We ran r2SCAN+rVV10 on NaAg2SnF8 (P2/m) and found that its net magnetic moment μ is 0.00 μB per atom.
When C6H10O3 (C2/c) is calculated with r2SCAN+rVV10, the V/N is 7.7 Å³ per atom. Experimentally, it has a volume of 8.58 Å³/atom (293 K, diffraction).
We ran r2SCAN+rVV10 on GdPuH2I4 (P-6m2) and found that its main component V_zz of the EFG tensor at Gd is 6.08 ×10²¹ V/m², its quadrupole asymmetry parameter for gadolinium is 0.04, its magnitude of C_Q(Gd) is 187 MHz and its highest nuclear quadrupole resonance frequency of gadolinium is 93.3 MHz.
We ran r²SCAN on Fe2Pt6B (Fm-3m) and found that its main component V_zz of the EFG tensor at Fe is 8.18 ×10²¹ V/m², its quadrupole asymmetry parameter for iron is 0.00 and its main component V_zz of the EFG tensor at B is 0.02 ×10²¹ V/m².
When Sc9In2Al (P4/mmm) is calculated with r²SCAN, the main component V_zz of the EFG tensor at In is 0.64 ×10²¹ V/m², the quadrupole asymmetry parameter for indium is 0.00, the magnitude of C_Q(In) is 11.9 MHz, the highest nuclear quadrupole resonance frequency of indium is 1.98 MHz, the main component V_zz of the EFG tensor at Al is -0.26 ×10²¹ V/m² and the quadrupole asymmetry parameter for aluminum is 0.00.
We ran r2SCAN + spin-orbit coupling on C12H13N3S (P-1) and found that its spin-splitting energy ΔE (VB) is 0.00 meV, its α (VB spin splitting) is 0.00 eV Å, its conduction-band spin splitting is 0.00 meV and its SOC-induced spin-splitting parameter α (conduction band) is 0.00 eV Å.
We ran r²SCAN on LaCuAgIn (F-43m) and found that its bulk elastic modulus is 75 GPa.
We ran r²SCAN on Ge2B2O5 (P1) and found that its effective hole mass 19° away from the [011] direction is 12 mₑ, its hole mass 17° off the (010) normal is 15 mₑ and its valence-band hole effective mass at an angle of 14° to the reciprocal axis a* is 32 mₑ.